Calculated properties

Within DFT-PBEsol, a neutral Ag-on-Y antisite (site 1 of 2) in Y3AgGa12 (P4/mmm) (32-atom cell, from the pure elements) is found to have an energy of formation of 3.3 eV.

the K2PbSSe(0 1 0) surface (P2_1/m) (slab thickness = 8.6 Å) was studied in DFT-PBEsol, where its EA equals 1.7 eV.

Ta2V4FeIr (Pm) was studied in DFT (r2SCAN), where its mass per unit volume equals 11.90 g/cm3, its ⟨d_NN⟩ equals 2.461 Å, its unit cell dimension a equals 4.846 Å, its b-axis lattice constant equals 4.809 Å, its c-axis length equals 4.871 Å and its angle β between the conventional lattice vectors a and c equals 90.13 °.

The (001) surface of ScGe2 (Cmcm) (9.4 Å film) was studied in MACE-MPA-0 (machine-learned potential), where its γ_surf equals 1.1 J m-2.

Within DFT-PBEsol, Ba2MgF6 (P-3m1) is found to have an elastic stiffness c13 of 57.71 GPa, an elastic stiffness c33 of 124.6 GPa, an elastic stiffness c44 of 37.39 GPa, a Hill-averaged Poisson ratio of 0.295, a longitudinal acoustic velocity (polycrystalline average) of 4.837 km/s and an aggregate shear-wave velocity V_S of 2.610 km/s.

Within WC, full-Heusler Co2FeAl is found to have an average DOS within approximately ±0.4 eV of the Fermi level of 0.413 states/eV per atom, a spin polarization P close to the Fermi level of 4.48 % and a maximum site-projected spin moment of 2.693 μ_B. In experiments on CoFe0.5Al0.5 (Pm-3m), the ordered moment is 2.68 μB (film, 10 nm, for Fe, 300 K, XMCD sum rules).

the Sr2GdO4(1 0 0) surface (Pbam) (slab thickness = 6.1 Å) was studied in HISS, where its net magnetic moment μ equals 0.9 μB/atom.

the YAuO2(10-10) surface (R-3m) (slab thickness = 10.2 Å) was studied in hybrid DFT (HSE06) (remark: doubtful: it includes the strain energy of another functional's geometry), where its γ_surf equals 1.9 J m-2.

Within HSE03, Mo4Co3 (P6/mmm) is found to have an average DOS within approximately ±0.4 eV of the Fermi level of 0.710 states/eV per atom, a Voigt–Reuss–Hill shear modulus of 101.8 GPa, a VRH Young's modulus of 273.6 GPa, an elastic stiffness c11 of 412.9 GPa, an elastic stiffness c12 of 307.8 GPa and an elastic stiffness c13 of 144.0 GPa.

A neutral Ru vacancy (next to 2 Co, 4 Ge, 4 Ru and 4 Si) in Ru3Co3Ge2Si4 (Amm2) (36-atom cell, from the pure elements) was studied in DFT-PBEsol, where its energy of formation equals 0.9 eV.

A silicon-for-germanium substitution (Si_{Ge}) in Ti4Co7Ge6 (Im-3m) (substitution level 1/12) was studied in hybrid DFT (HSE06), where its substitution energy E_sub equals -0.7 eV.

SrAgBi (R-3m) was studied in DFT-PBEsol, where its average DOS within approximately ±0.2 eV of the Fermi level equals 0.205 states/eV per atom.

Within HSE06+D3(BJ), an iridium-for-tantalum substitution (Ir_{Ta}) in Ta2PdS6 (C2/m) (substitution level 1/6) (remark: doubtful: the average over energy may be far from the value at the Fermi level itself, and can even change the other way) is found to have an average DOS within approximately ±0.4 eV of the Fermi level of 0.036 states/eV per atom.

The (010) surface of HgTl2SnI4 (C2/m) (7.0 Å film) was studied in HSE12s, where its IP equals 5.7 eV.

The (100) surface of BaAg2SnS2Se2 (C2) (4.1 Å film) was studied in DFT-PBEsol, where its EA equals 3.9 eV.

Within hybrid DFT (HSE06), an indium-for-tin substitution (In_{Sn}) (next to 3 Br and 3 I) in Sn3Br2I4 (P-3m1) (substitution level 1/12) is found to have a calculated widest gap in the density of states around E_F of 0.967 eV and a calculated HOMO-LUMO gap of 0.467 eV.